First-principles data

## layered perovskite Sr2RuO4 [I4/mmm], -1% uniaxial strain along [100]
DFT (PBE) results
magnetic moment: 0.0 Bohr magnetons per atom

## CoCuIn2 [P4/mmm, #123]
DFT (PBE) results
remark: not the ground state; doubtful: it includes the strain energy of another functional's geometry
formation energy: 0.2 eV per atom

## HfSiO4 [F-43m, #216]
DFT (PBE) results
remark: without LO-TO splitting
top zone-centre optical mode: 1055 cm^-1
lab value: HfSiO4 (I41/amd): highest zone-centre phonon 1018 cm⁻¹ (Raman spectroscopy)

## cinnabar (HgS) [P3221], -1.5% biaxial strain in the (10-10) plane
PBEsol+D3(BJ) results
V/N: 20 A^3/atom
lab value: unstrained HgS (P3221): volume 23.55 Å³/atom (diffraction)

## Si2CGe [P-6m2, #187]
rev-vdW-DF2 results
lattice parameter along the a axis: 3.627 Å
c: 6.785 Å
density: 3.025 g/cm³
average nearest-neighbor distance ⟨d_NN⟩: 2.094 Å

## InGa2N3 [P3m1, #156]
DFT (PBEsol) results
V/N: 13 A^3/atom

## Sr2ZrHfO6 [P4/mcc, #124]
PBE0@PBE results
calculated band-gap energy: 6.5 eV

## rock-salt SnP [Fm-3m, #225]
DFT (PBEsol) results
lattice parameter along the a axis: 5.515 Å
density: 5.928 g/cm³
average nearest-neighbor distance ⟨d_NN⟩: 2.757 Å
shortest bond length from P to its first coordination sphere: 2.757 Å
distance from phosphorus to the furthest atom in its first coordination sphere: 2.757 Å
lab value: a = 5.536 Å (NaCl type), density 5.86 g/cm³ (NaCl type, high-pressure phase quenched to ambient, powder X-ray diffraction)

## NiBr2, 2D sheet
SCAN results
VBM depth below vacuum: 6.5 eV

## MgAg2In [Fm-3m, #225]
DFT (PBE) results
average DOS within approximately ±0.2 eV of the Fermi level: 0.216 states/eV per atom
mean magnitude of the group velocity on the Fermi surface: 13.74 10⁵ m/s

## K2SrCdSb2 [Pmc21]
r2SCAN meta-GGA results
formation energy: -0.8 eV per atom

## D022 TaAl3 [I4/mmm], -2% uniaxial strain along [001]
DFT-LDA results
V/N: 15 A^3/atom
lab value: unstrained TaAl3 (I4/mmm): volume 15.75 Å³/atom (293 K, diffraction)

## CuCdGaO3 [P3m1], at 4 GPa
r2SCAN meta-GGA results
lattice parameter along the a axis: 3.040 Å
c: 8.138 Å
density: 7.488 g/cm³
average nearest-neighbor distance ⟨d_NN⟩: 2.088 Å
shortest bond length from O to its first coordination sphere: 1.991 Å
distance from oxygen to the furthest atom in its first coordination sphere: 2.273 Å

## K2AuBiI6 [Fm-3m]
HSE06 hybrid DFT results
calculated band-gap energy: 0.2 eV

## Zr3HfO8 [Pmm2, #25]
SevenNet-l3i5 (machine-learned potential) results
V/N: 12 A^3/atom

## Al2AsBi [P-4m2, #115], same cell size and shape as Al2AsSb
r2SCAN meta-GGA results
calculated min. direct gap: 0.659 eV